Computed values

With r2SCAN+rVV10, we obtain for CsSbSe2 (P21/c) a volume of 35.2 Å³/atom. In the lab, CsSbSe2 (P21/c) shows a volume of 35.65 Å³/atom (diffraction).